Crystal	Space group	observed	Theory	Volume [Å³ per atom]
manganese orthosilicate (Mn2SiO4)	Pc	Mn2SiO4 (Pnma): volume 11.62 Å³/atom (diffraction)	r2SCAN	13